GGA-PBEsol predicts that Sr2ZrPbO6 [No. 123] has a calculated smallest direct gap of 1.905 eV. GGA-PBEsol gives silica [No. 141] (remark: doubtful) a calculated smallest direct gap of 6.568 eV. In experiments on SiO2 (P42/mnm), the optical gap is 8.75 eV (single crystal, 290 K, optical absorption threshold). HSE06+SOC gives trigonal tellurium (+2.4% biaxial (0001) strain at constant perpendicular cell length) (remark: doubtful: the step to a band edge, which was taken from another method's bands, may not hold here) a calculated smallest direct gap of 0.282 eV. In the lab, unstrained Te (P3121) shows a band gap of 0.33 eV. HSE06@PBE gives SrGeS3 [No. 160] a calculated smallest direct gap of 0.892 eV. GGA-PBEsol predicts that 6H-silicon carbide (initial structure: P63mc, variant 2) has a calculated smallest direct gap of 3.026 eV. Experimentally, SiC (3C, F-43m) has a smallest direct gap of 6.0 eV (298 K). SCAN predicts that PbSnNF [No. 38] has a calculated smallest direct gap of 1.328 eV. LDA predicts that Mg2CdZn2O5 [No. 160] (under uniaxial strain of -2% in the [11-20] direction) has a calculated smallest direct gap of 0.597 eV. HSE06@PBE gives Zn2SSe [P63mc] (+3% biaxial strain in the (0001) plane) a calculated smallest direct gap of 2.279 eV.